{"compound": "HfSc3Ta4Ga4", "space_group": "I4mm", "method": "GGA-PBEsol", "density of states within about 0.4 eV of the Fermi level [states/eV per atom]": 0.761}
{"compound": "Cu1 Fr2 I6 Mo1", "space_group": "Fm-3m, no. 225", "system": "at p = 0.5 GPa", "method": "BEEF-vdW", "remark": "not the ground state", "lowest optical phonon at the zone centre (negative if imaginary) [cm⁻¹]": -37.62}
{"compound": "Ag1 Al1 Sn1 Te4", "space_group": "I-4, no. 82", "method": "MACE-MPA-0+D3(BJ) (machine-learned potential)", "shear modulus (Hill average) [GPa]": 13.23, "Young's modulus (Hill average) [GPa]": 34.75, "elastic constant C11 [GPa]": 39.64, "elastic constant C12 [GPa]": 23.79, "elastic constant C13 [GPa]": 27.56, "elastic constant C33 [GPa]": 42.93}
{"compound": "KTlPb2Cl6", "space_group": "R3", "system": "+1% biaxial strain in the (10-10) plane", "method": "PET-MAD-S 1.6 (machine-learned potential)", "energy relative to the unstrained cell [meV/atom]": 0.415, "mean in-plane stress, positive in tension [GPa]": 0.196}
{"compound": "Ga1 Pd2 Zr1", "space_group": "Fm-3m, no. 225", "method": "r²SCAN", "formation energy [eV per atom]": -0.8}
{"compound": "Ca1 Ce2 O6 Zr1", "space_group": "R-3, no. 148", "method": "GGA-PBEsol", "net magnetic moment [μB per atom]": 0.2}
{"compound": "Ir1 Mo2 Ni1", "space_group": "Cmmm, no. 65", "method": "r²SCAN", "calculated band gap [eV]": 0.0}
{"compound": "Al2 Co3 Nb1", "space_group": "P4/mmm, no. 123", "method": "GGA-PBEsol", "density of states within about 0.4 eV of the Fermi level [states/eV per atom]": 0.600}
{"compound": "As1 K1 Li2", "space_group": "R-3m, no. 166", "method": "HSE06", "mean electron effective mass [electron masses]": 0.23}
{"compound": "δ-TaNO", "expt.": "TaNO (P21/c): volume = 10.76 Å³/atom (diffraction)", "method": "PET-OMat-S (machine-learned potential)", "volume [Å³ per atom]": 13}
{"compound": "alpha-GaTe", "expt.": "highest zone-centre phonon = 284 cm⁻¹ (Raman scattering)", "method": "r2SCAN+D3(BJ)", "remark": "without LO-TO splitting", "highest zone-center phonon frequency [cm⁻¹]": 286}
{"compound": "Eu3InO", "space_group": "Pm-3m", "method": "LDA+U", "net magnetic moment [μB per atom]": 4.4}